Formula; Space group; Case; Method; Remark; Result; experiment
Al₄InP₄Sb; Imm2, no. 44; -; PET-OMAD-S+D3(BJ) (machine-learned potential); -; cell volume per atom 22 Å3/atom; -
InCoFeZr; F4̄3m, no. 216; -; r2SCAN; -; cell parameter a 6.217 Å; -
GdFeO3-type VYO₃; -; (0 0 1) face, slab thickness = 5.2 Å; r2SCAN; -; E_vac − E_VBM 3.6 eV; -
Ni₂CoMn; I4/mmm, no. 139; (1 0 0) face, slab thickness = 6.9 Å; HSE06; -; net spin moment 1.9 Bohr magnetons per atom; -
Ag₃Pd₅; Fmmm, no. 69; (1 1 0) face, slab thickness = 11.4 Å; r2SCAN; -; mean density of states in a window of roughly ±0.2 eV centred on EF 0.721 states/eV per atom; -
Sn₃TaS₇Se; P3m1, no. 156; neutral antisite Se on the Sn sublattice (Se_Sn) (site 3 of 3), 36-atom supercell, elemental reference states; rev-vdW-DF2; doubtful: it includes the strain energy of another functional's geometry; formation energy E_f 1.6 eV; -
LaNa₃Cl₆; R3̄, no. 148; -; HSE06; -; calculated direct gap Eg,dir 6.781 eV; -
In6GaSn2; C2/m; -; PBEsol; -; calculated energy gap 0.0 eV; -
ZnCd₃STe₃; Amm2, no. 38; neutral Te-site vacancy (V_Te) (next to 4 Cd), 32-atom supercell, elemental reference states; PET-OMat-S (machine-learned potential); -; formation energy E_f 1.6 eV; -
Cr₅V₃; Cmmm, no. 65; neutral Cr-site vacancy (v_Cr) (site 1 of 3), calculated in a cell of 32 atoms; HSE06; -; mean density of states in a window of roughly ±0.4 eV centred on EF 0.617 states/eV per atom; -
CoNiCu2; P-6m2; (11-20) surface, 3.7 Å film; PBEsol; -; γ_surf 2.3 J m⁻²; -
Al3PAs2; Cmc21; (110) surface, 11.9 Å film; HSE12; -; E_vac − E_VBM 6.2 eV; -
SnCu₈; I4/mmm, no. 139; (1 1 0) face, slab thickness = 11.0 Å; PBEsol; -; γ_surf 1.9 J m⁻²; -
C40 tungsten disilicide; -; -; r2SCAN; -; cell volume per atom 13 Å3/atom; WSi2 (I4/mmm): volume = 13.48 Å³/atom (diffraction)
tetragonal silver indium sulfide; -; substitutional Cd on the In site (Cd_In), substitution level 1/8; PET-OMAD-S+D3(BJ) (machine-learned potential); -; substitution energy E_sub 0.6 eV; -
PdY₂Ge; P2₁/m, no. 11; (0 1 0) face, slab thickness = 12.8 Å; LDA; doubtful: it includes the strain energy of another functional's geometry; γ_surf 1.4 J m⁻²; -
PdLaGe₂; Cmcm, no. 63; (0 0 1) face, slab thickness = 4.4 Å; PBEsol+DMFT; -; "largest paramagnetic-state d-shell local moment at long times 0.021 Bohr magnetons; max. d-shell μ_inst 0.762 Bohr magnetons; quasiparticle mass enhancement 1.008"; -
ZrHfSe₄I₄; P1, no. 1; -; rev-vdW-DF2; -; E_form -1.1 eV atom⁻¹; -
Ba2BO3Br; P-3m1; Ge substituting for B, 1 in 6; r2SCAN; -; "cell parameter a 5.601 Å; cell length c 11.06 Å; ⟨d⟩ from the doped site to its 3 NNs 1.763 Å; per-atom volume change ΔV/V0 2.638 %"; -
Ru₂BaO₈; C2/m, no. 12; (1 1 0) face, slab thickness = 4.7 Å; LDA; -; work function 5.6 eV; -
RhSr₂; -; film with its surfaces parallel to the (111) planes, ~8 Å thick, outermost Sr replaced by Ca; WC; -; mean density of states in a window of roughly ±0.2 eV centred on EF 0.998 states/eV per atom; -
HgIr₂O₆; P3̄1m, no. 162; neutral antisite Hg on the Ir sublattice (Hg_Ir), calculated in a cell of 27 atoms; LDA; -; "mean density of states in a window of roughly ±0.4 eV centred on EF 0.718 states/eV per atom; total spin magnetic moment of the cell 0.001 Bohr magnetons; largest on-site spin moment 0.002 Bohr magnetons"; -
Al₄CoRu₃; I4/mmm, no. 139; (1 0 0) face, slab thickness = 6.2 Å; PBEsol; -; net spin moment 0.1 Bohr magnetons per atom; -
Ta5V2C7; R-3m; -; PBEsol+DMFT; -; "largest paramagnetic-state d-shell local moment at long times 0.194 Bohr magnetons; max. d-shell μ_inst 1.776 Bohr magnetons"; -
GaZn₂Sc; P4/mmm, no. 123; substitutional Ge on the Ga site (Ge_Ga), 25% Ge substitution; r²SCAN+SOC; -; mean density of states in a window of roughly ±0.4 eV centred on EF 0.424 states/eV per atom; -
CaSr₂BaSe₄; P2/m, no. 10; substitutional Sb on the Se site (Sb_Se) (next to 2 Ba, 1 Ca and 3 Sr), substitution level 1/16; HSE06; -; "cell parameter a 7.760 Å; unit-cell edge length b 4.450 Å; cell length c 7.765 Å; ⟨d⟩ from the doped site to its 6 NNs 3.274 Å; per-atom volume change ΔV/V0 1.593 %"; -
SrPbCa2Zn2S6; Amm2; -; B3PW91; doubtful: it includes the strain energy of another functional's geometry; excess enthalpy over a mechanical mixture of Cmcm PbCaZnS₃ and Cmcm SrCaZnS₃ -0.623 meV/atom; -
HfTaNi6; P-6m2; -; HISS; -; mean density of states in a window of roughly ±0.4 eV centred on EF 0.256 states/eV per atom; -
TiSi₂C₃; Cm, no. 8; -; LDA; -; "calculated largest spacing between adjacent energy levels near the Fermi level 1.483 eV; calculated HOMO-LUMO energy gap ΔEHL 1.483 eV"; -
Sn₅Ga₃Ba₂; C222, no. 21; substitutional Sb on the Sn site (Sb_Sn) (site 1 of 4), substitution level 1/15; PBEsol; -; mean density of states in a window of roughly ±0.4 eV centred on EF 0.433 states/eV per atom; -
Pt₂Sc₃Mg; Pmc2₁, no. 26; neutral antisite Pt on the Mg sublattice (Pt_Mg), 24-atom supercell, elemental reference states; r²SCAN+D3(BJ); -; formation energy E_f -0.6 eV; -
InGaS2; I4/mcm; Hg substituting for Ga, 1 in 8; HSE06; -; mean density of states in a window of roughly ±0.4 eV centred on EF 0.170 states/eV per atom; -